Calculated properties

* Al2 Ni1(100) surface (Immm), 4.7 Å thick film: HSE06 (remark: doubtful: the k-mesh, or the interpolation on it, may be too coarse) electron work function 4.49 eV
* Al5 Cu1 Ta2 (P4/mmm), Au on the Cu site (Au_Cu), 1/4 substitution: vdW-DF2 (remark: doubtful: it includes the strain energy of another functional's geometry) ΔE_sub 0.55 eV
* Zr2Sn3S7Se3 (Cm): HSE06+D3 lattice constant a 22.87 Å, unit-cell parameter b 3.696 Å, length of lattice vector c 8.927 Å, D_calc 4.524 g/cm^3, avg. NN distance rNN 2.574 Å, β (conventional cell) 103.3 deg
* Al2 In1 Ir3(110) surface (P4/mmm), 6.3 Å thick film: WC electronic DOS in a window of about ±0.2 eV centered on the Fermi energy 0.692 states/eV per atom
* B4 Cr1 Ta1 (P6/mmm), Cu on the Cr site (Cu_Cr), 1/4 substitution: MS-B86bl electronic DOS in a window of about ±0.4 eV centered on the Fermi energy 0.252 states/eV per atom, spin polarization ratio near the Fermi energy 21.99 %, total spin moment ms of the cell 6.454 μ_B, largest local magnetic moment (spin contribution) 2.199 μ_B
* HfTi2SnS8 (P2/m), neutral O interstitial, 24-atom cell: HSE06+D3(BJ) theoretical largest Eg near the Fermi energy 0.470 eV, theoretical electronic gap between occupied and empty levels 0.470 eV
* Ag6 Sn1 Zn6 (C2/m), Mg on the Zn site (Mg_Zn) (site 1 of 2), 1/12 substitution: PET-OMAD-S (machine-learned potential) ΔE_sub -0.03 eV
* Ba2 Ni1 Pt1(112̄0) surface (R3m), 8.6 Å thick film: HSE06 net magnetic moment μ 0.22 Bohr magnetons per atom
* Hg1 O3 Si1 (R3̄c): TM me* 0.26 m_0
* Cl5 Cs4 Tl1 (I4), neutral interstitial Tl (Tlᵢ), 40-atom supercell: HSE06 theoretical largest Eg near the Fermi energy 2.643 eV, theoretical electronic gap between occupied and empty levels 1.270 eV, total spin moment ms of the cell 1 μ_B, largest local magnetic moment (spin contribution) 0.190 μ_B
* zinc selenide (Pmmn): PBEsol volume 24.4 A^3/atom; vs observed: ZnSe (F-43m): volume 22.55 Å³/atom (diffraction)
* Ca2 Ni2 Zn1 (Immm), neutral Ca-on-Zn antisite defect (Ca_Zn), 40-atom supercell: HISS electronic DOS in a window of about ±0.4 eV centered on the Fermi energy 0.341 states/eV per atom
* Ga1 Pt1 Sc1 (P31m), Cd on the Ga site (Cd_Ga), 1/9 substitution: r2SCAN electronic DOS in a window of about ±0.4 eV centered on the Fermi energy 0.557 states/eV per atom
* Co6 Fe1 Ga3 (P2₁/m): r2SCAN lattice constant a 6.971 Å, unit-cell parameter b 4.037 Å, length of lattice vector c 8.576 Å, D_calc 8.871 g/cm^3, avg. NN distance rNN 2.436 Å, β (conventional cell) 106.4 deg
* Ru6 Ti5 W1(001) surface (Immm), 6.5 Å thick film: r2SCAN surface energy γ 2.60 J m⁻²
* Co1 Ga5 (I4/mcm), neutral vacancy on the Ga sublattice (V_Ga) (9-fold site), Co-rich case, periodic cell with 24 atoms: r2SCAN formation energy E_f 0.39 eV